crystal, space group, system, method, mean atomic volume [Å³ per atom], experiment
Au1 Ba2, "P-3m1, #164", -, HSE06, 51.7, -
As1 Ba2, "Fm-3m, #225", -, PBEsol, 38.4, As1 Ba2 (I4/mmm): volume = 38.07 Å³/atom (diffraction)
Al1 C1 N1 Si1, "P3m1, #156", at 2 GPa, LDA, 10.2, -
Al1 V1, "Cmcm, #63", -, PBEsol, 14.1, -
BaSrMgWO6, F-43m, -, r2SCAN, 12.9, -
C4 Nb1 W3, "Cmm2, #35", -, revTPSS, 10.6, -
Al1 Ga1 Hg1 Sc1, "Pmmm, #47", -, r2SCAN+SOC, 18.2, -
Ba3 O1 S2, "P-3m1, #164", +1.6% axial strain in the [1-100] direction, r2SCAN, 28.8, -
Cl4 O1 Rb1 V1, "C2, #5", -, SOGGA, 24.8, -
Al1 Nb1 Ru2, "Fm-3m, #225", +0.8% axial strain in the [001] direction, r2SCAN, 14.6, unstrained Al1 Nb1 Ru2 (Fm-3m): volume = 14.43 Å³/atom (diffraction)
CaCu2Se2, P-3m1, -, vdW-DF-C09, 19.5, -
Sr2TeH2, I4/mmm, -, r2SCAN-L, 22.4, -
Ag1 Au4 Hf1, "C2/m, #12", -, PBEsol, 17.6, -
Ca1 Mg2 Se3, "Immm, #71", -, r2SCAN+D3(BJ), 22.0, -
Al3 Ru4 W1, "I4/mmm, #139", -, r2SCAN+rVV10, 13.6, -
paramontroseite vanadium dioxide, -, -, HISS, 10.7, volume = 11.21 Å³/atom (diffraction)
AlBN2, Cm, +1.5% biaxial strain in the (001) plane, LDA, 9.0, -
Ge1 Mg2 P4 Si1, "I-4, #82", -, PBEsol+U, 21.3, -
As1 Bi1 Rb4 Sb4, "Fmm2, #42", -, HSE06, 43.8, -
Zr2WRh, P4/mmm, -, r2SCAN, 18.2, -
Nb1 Se2 Te2 W1, "P3m1, #156", -, rVV10, 24.8, -
silicon-III, -, -0.5% biaxial strain parallel to (111), LAK, 18.5, unstrained Si (Ia-3): volume = 18.26 Å³/atom (diffraction)
Cu2 Ni1 Sn1, "Amm2, #38", -, r2SCAN, 13.4, Cu2 Ni1 Sn1 (Fm-3m): volume = 13.26 Å³/atom (diffraction)
silicon diselenide, "I-42d, #122", +3.6% biaxial strain parallel to (001), WC, 26.1, unstrained SiSe2 (Ibam): volume = 28.25 Å³/atom (diffraction)
Cs3SeO4F, P-43m, -, SevenNet-0 (machine-learned potential), 25.6, -
La1 Lu1 O8 V2, "I-4m2, #119", -, PET-MAD-S 1.6 (machine-learned potential), 13.9, -
ZrTi7C2N2, Imm2, -, PET-MAD-S 1.6 (machine-learned potential), 13.2, -
B1 Nb1 W1, "Cmcm, #63", -, optB86b-vdW, 12.9, -
Cd2 Hg4 S1 Te5, "P3m1, #156", +1% axial strain in the [1-100] direction, SOGGA, 32.5, -
Cs2 O8 Pb1 S2, "R-3m, #166", -, PBEsol, 16.5, -
Ag1 Au1 Ca1 Ge2, "F222, #22", -, r2SCAN, 20.3, -
Cs2 K1 Rb1 Te2, "P-4m2, #115", -, LDA, 49.2, -